Computed values

| compound | symmetry | method | remark | cell volume per atom [Å^3/atom] | experiment |
|---|---|---|---|---|---|
| ZrPtZnIn | #216 | SevenNet-l3i5 (machine-learned potential) | - | 18.2 | - |
| LiCa5Zn5Sn | Imm2 | AM05 | - | 22.1 | - |
| RhPd8 | I4/mmm | HSE06 hybrid DFT | - | 14.7 | - |
| La2FeMoCu2Al10 | #5 | DFT (PBEsol) | - | 17.7 | - |
| PdPtPTe3 | #12 | MACE-MPA-0 (machine-learned potential) | - | 24.4 | - |
| silicon disulfide (SiS2) | #33 | HSE06 hybrid DFT | - | 22.4 | SiS2 (I-42d): volume = 21.34 Å³/atom (diffraction) |
| plutonium arsenide (PuAs) | #225 | PET-OMat-S (machine-learned potential) | - | 25.1 | - |
| Y5AuTe4 | I4/m | DFT (PBEsol) | - | 27.6 | - |
| Ga4N2PSb | #38 | PET-OMat-S (machine-learned potential) | - | 17.8 | - |
| SrCa8Bi6 | R-3 | DFT (PBEsol) | - | 34.7 | - |
| La2GeS5 | #55 | r²SCAN+rVV10 | - | 21.6 | La2GeS5 (P21/c): volume = 23.47 Å³/atom (diffraction) |
| Cu3Au-type Ag3Au | - | r2SCAN meta-GGA | - | 17.4 | - |
| CsRbO | #160 | r2SCAN meta-GGA | doubtful: it relaxed to a cell whose proportions differ from the given one's by over 8% | 31.6 | - |
| ordered WS1.5Se0.5 | #10 | optB88-vdW | - | 19.2 | - |
| Sr3SiN3 | #148 | MACE-MPA-0 (machine-learned potential) | - | 18.3 | - |
| ordered Cd0.8Zn0.2S0.2Te0.5Se0.3 | #5 | PET-MAD-S 1.6 (machine-learned potential) | - | 29.8 | - |
| YMn3AlGa3O12 | #148 | r²SCAN+rVV10 | not the ground state | 9.7 | - |
| V3CrPt4 | I4/mmm | PET-OMat-S (machine-learned potential) | - | 14.2 | - |
| stishovite (silica) | #136 | r2SCAN meta-GGA | - | 7.8 | volume = 7.77 Å³/atom (diffraction) |
| Pd2InGa2 | #8 | SevenNet-l3i5 (machine-learned potential) | - | 18.2 | - |
| ordered ZnSi0.5Ge0.5P1.5Sb0.5 | #1 | HSE06 hybrid DFT | - | 21.5 | - |
| ZrSiSe4 | I41/a | HSE06 hybrid DFT | - | 21.9 | - |
| La6NbO12 | #148 | r2SCAN meta-GGA | - | 16.1 | - |
| La2Ag3Ni | #25 | DFT (PBEsol) | - | 22.4 | - |
| Zr3TaW8 | #156 | HSE06 hybrid DFT | - | 18.1 | - |
| Ag2In3Sn3 | #21 | HSE06 hybrid DFT | - | 24.4 | - |
| ceria (CeO2) | - | r2SCAN meta-GGA | - | 13.4 | volume = 13.19 Å³/atom (295 K, diffraction) |
| La4Se3S5 | P1 | PET-OMAD-S (machine-learned potential) | - | 23.8 | - |
| WNbPt2 | #12 | r2SCAN meta-GGA | - | 15.7 | - |
| Ga5Sb3Se3 | #25 | r2SCAN meta-GGA | - | 28.1 | - |
| Cs6AgAu3I2 | #5 | SevenNet-l3i5 (machine-learned potential) | - | 54.4 | - |
| Na7Ag5Sb4O16 | P2 | SevenNet-0 (machine-learned potential) | - | 13.8 | - |